Simulation summary

## SnSiO4 in #82
GW (G0W0@LDA) results
calculated smallest direct gap: 6.382 eV

## Y3BiO4Se2 in #38, -0.5% (010) biaxial strain
PBEsol results
calculated smallest direct gap: 2.068 eV

## SiWO5 in #107
HSE06@PBE results
calculated smallest direct gap: 3.586 eV

## anatase titanium dioxide, at 9 gigapascals
GW (G0W0@PBE) results
calculated smallest direct gap: 4.015 eV
experiment: TiO2 (anatase, I41/amd) at ambient pressure: smallest direct gap 3.98 eV (experiment quoted from earlier work)

## Mo4Se5Te3 in #6
PBE+D3(BJ) results
calculated smallest direct gap: 0.859 eV

## In2HfSiO7 in #8, at the lattice parameters of In2GeSiO7
HSE06@PBE results
calculated smallest direct gap: 4.372 eV

## K2AgSbBr6 in #225, at 4 gigapascals
r²SCAN results
calculated smallest direct gap: 2.149 eV

## AlSb (aluminum antimonide)
PBE+SOC results
calculated smallest direct gap: 1.020 eV
experiment: smallest direct gap 2.22 eV

## BaSrHfPbO6 in #216, at the lattice parameters of BaSrHfTiO6
PBEsol results
calculated smallest direct gap: 3.892 eV

## rock-salt RbCl in Fm-3m, at 4.5 GPa
HSE06@PBE results
calculated smallest direct gap: 6.827 eV
experiment: RbCl (rock salt, Fm-3m) at ambient pressure: band gap 8.5 eV (mostly low-temperature values)

## 14H-silicon carbide
HSE06@PBE results
calculated smallest direct gap: 3.954 eV
experiment: SiC (3C, F-43m): smallest direct gap 6.0 eV (298 K)

## beta-zinc metaphosphate
HSE06@PBE results
calculated smallest direct gap: 6.876 eV

## ScBiSb2Te6, two-dimensional crystal, +0.5% equibiaxial in-plane strain
PBEsol results
calculated smallest direct gap: 1.161 eV

## CuI (copper(I) iodide) in #129
HSE06 results
calculated smallest direct gap: 2.189 eV
experiment: CuI (F-43m): band gap 2.95 eV

## K3PBr6 in #225
B3LYP results
calculated smallest direct gap: 3.750 eV

## Be10ZnCdO12 in P1, +3% biaxial strain in the (010) plane
PBE results
calculated smallest direct gap: 2.967 eV

## zinc-blende GaN in F-43m
HSE03 results
calculated smallest direct gap: 2.568 eV
experiment: band gap 3.27 eV (sphalerite)

## rock-salt potassium iodide
GW (G0W0@LDA) results
calculated smallest direct gap: 5.956 eV
experiment: band gap 6.3 eV

## AgVO3 (silver metavanadate) in #227, at the lattice parameters of AgTaO3
r²SCAN results
calculated smallest direct gap: 1.213 eV

## Mg2Zn2S3Se in #38, +2% (100) biaxial strain, out-of-plane dimension fixed
optB88-vdW results
calculated smallest direct gap: 1.914 eV

## NaMgF3 (sodium magnesium fluoride) in #221
PBEsol results
calculated smallest direct gap: 6.462 eV

## VIrSi in #216
PBEsol results
calculated smallest direct gap: 0.864 eV

## Ge4S2SeTe in #6, uniaxially strained by +1% along [100]
HSE06@PBE results
calculated smallest direct gap: 1.265 eV

## WMoS4 in #187, at 1.5 gigapascals
HSE06 results
calculated smallest direct gap: 2.058 eV
experiment: Mo0.5W0.5S2 (alloy, P63/mmc) at ambient pressure: smallest direct gap 1.86 eV (300 K, A exciton transition energy, exciton binding not added)

## In2Ga4P5As in Cm, -3.6% uniaxial strain along [100], other dimensions held
revPBE results
calculated smallest direct gap: 1.050 eV

## GaAl2N3 in #8, Cm-type order, 50% pairs of dissimilar atoms
PBEsol results
calculated smallest direct gap: 3.314 eV
experiment: GaAl2N3 (alloy, P63mc): band gap 4.87 eV (film, optical transmittance and reflectance)

## CsLuZr2O6 in #38, at 1.5 gigapascals
PBEsol results
calculated smallest direct gap: 4.027 eV

## BiSbTe3, two-dimensional crystal
HSE06@PBE results
calculated smallest direct gap: 1.446 eV

## gamma-Si3N4 in Fd-3m, -1.6% biaxial strain in the (110) plane
r2SCAN+D3(BJ) results
calculated smallest direct gap: 3.835 eV
experiment: unstrained Si3N4 (c (cubic), Fd-3m): band gap 4.8 eV

## NaSi2N3 in #36, uniaxially strained by -1.6% along [010]
GW (G0W0@PBE) results
calculated smallest direct gap: 6.194 eV

## RbKS3 in Cmc21
HSE06@PBE results
calculated smallest direct gap: 2.452 eV

## KNaGa2Te4 in #97, uniaxially strained by -1% along [110]
HSE06 results
calculated smallest direct gap: 1.312 eV